First-principles data

| Formula | Symmetry | System | Theory | Remark | Result | measured |
|---|---|---|---|---|---|---|
| Ga3ScC3 | P63/mmc | - | GW (G0W0@HSE06) | - | theoretical smallest direct gap 2.625 eV | - |
| CuAg3Hg2Si2S8 | P1 | at 1 GPa | M06-HF | - | theoretical smallest direct gap 7.032 eV | - |
| C2H7N3O2 | P-1 | +1.2% biaxial strain in the (010) plane | optB88-vdW | - | theoretical smallest direct gap 3.860 eV | - |
| MoSr3O6 | P21/c | +2% biaxial strain in the (100) plane | HSE06 hybrid DFT | - | theoretical smallest direct gap 3.823 eV | - |
| ordered Sc0.25Ga0.5Al0.25N | Pm | at 2 GPa | r2SCAN meta-GGA | - | theoretical smallest direct gap 3.282 eV | - |
| WCdZnCaO6 | R3 | - | B3PW91 | - | theoretical smallest direct gap 4.828 eV; median optical transition energy 9.400 eV | - |
| ordered Ge1.5Si1.5N4 | R3 | -3% uniaxial strain along [0001] | TASK | - | theoretical smallest direct gap 4.528 eV | - |
| Cd4PbS3Se2 | R3m | - | HSE06 hybrid DFT | - | theoretical smallest direct gap 1.592 eV | - |
| N | Cmcm | at 4.5 GPa | PBEsol+D3 | - | theoretical smallest direct gap 6.399 eV | N2 (Pa-3): optical gap 8.5 eV (film, 6 K, VUV absorption) |
| C8H24In2N2 | P21/c | on the lattice of C8H24Al2N2 | HSE06+D3 | - | theoretical smallest direct gap 5.505 eV | - |
| GaNaO2 | P63/mmc | - | rSCAN | - | theoretical smallest direct gap 1.992 eV | - |
| In6Sr4O12S | I-43m | - | r2SCAN meta-GGA | - | theoretical smallest direct gap 1.989 eV | - |
| GeSe3 | P21/m | -0.8% biaxial strain in the (001) plane | HSE06 hybrid DFT | doubtful | theoretical smallest direct gap 0.512 eV | - |
| Pb5SnSTeSe4 | Cm | - | DFT (PBEsol) | doubtful: the gap is so narrow that the bands may be crossed or inverted | theoretical smallest direct gap 0.068 eV | - |
| IBr3 | P-1 | at 2 GPa | HSE06+D3 | - | theoretical smallest direct gap 1.957 eV; hole eff. mass (directional harmonic avg.) 1.585 mₑ | - |
| SnInO3 | P-31m | - | HSE06 hybrid DFT | - | theoretical smallest direct gap 2.465 eV; hole eff. mass (directional harmonic avg.) 0.755 mₑ | - |
| Y2TaN3O | Immm | - | HSE06 hybrid DFT | - | theoretical smallest direct gap 1.212 eV; hole eff. mass (directional harmonic avg.) 0.302 mₑ | - |
| KAlTe2 | P42/m | -3% biaxial strain in the (001) plane | M08-SO | - | theoretical smallest direct gap 4.545 eV | - |
| CaC2 | I4/mmm | +4.5% biaxial strain in the (001) plane | B3LYP | - | theoretical smallest direct gap 4.371 eV | - |
| LiLa2AuO2S2 | P-4m2 | - | DFT-LDA | - | theoretical smallest direct gap 1.385 eV | - |
| MoZnH6 | R-3m | - | HSE06 hybrid DFT | - | theoretical smallest direct gap 1.429 eV | - |
| C26H16S2 | P2/c | - | RS-DDH | - | theoretical smallest direct gap 4.120 eV | - |
| ordered Rb0.25Li0.75GaH | Pm | - | ωB97X | doubtful | theoretical smallest direct gap 4.492 eV | - |
| BeZnSn2As4 | I-4 | - | MS-PBEl | - | theoretical smallest direct gap 0.598 eV | - |
| cubic perovskite CdKF3 | - | on the lattice of RbCdF3 | PBEsol+D3(BJ) | - | theoretical smallest direct gap 4.788 eV | - |
| orthorhombic PbCsBr3 | - | - | DFT (PBEsol) | - | theoretical smallest direct gap 2.859 eV | - |
| ordered CsMg0.5Cd0.5AgS2 | C222 | - | mBJ | - | theoretical smallest direct gap 3.022 eV | - |
| Ti4K2O9 | C2/m | -2.4% uniaxial strain along [010] | HSE06 hybrid DFT | - | theoretical smallest direct gap 5.015 eV; energy relative to the unstrained structure 4.553 meV per atom; tension-positive uniaxial stress -4.537 GPa | unstrained Ti4K2O9 (C2/m): band gap 3.54 eV (optical absorption edge) |
| K2SeCl2Br4 | I4/m | - | r2SCAN0 | - | theoretical smallest direct gap 3.813 eV | - |
| GaAuS2 | P42/m | - | HSE06 hybrid DFT | - | theoretical smallest direct gap 4.459 eV; G_VRH 5.67 GPa; Hill Young's modulus E_H 14.03 GPa; second-order elastic constant C11 17.37 GPa; second-order elastic constant C12 -4.31 GPa; second-order elastic constant C13 5.17 GPa | - |
| Y2Ba2O5 | C2/m | - | DFT-LDA | - | theoretical smallest direct gap 2.950 eV | - |
| NaCl | R3m | +3% biaxial strain in the (11-20) plane | HSE06 hybrid DFT | - | theoretical smallest direct gap 6.166 eV | unstrained NaCl (NaCl structure, Fm-3m): band gap 8.6 eV |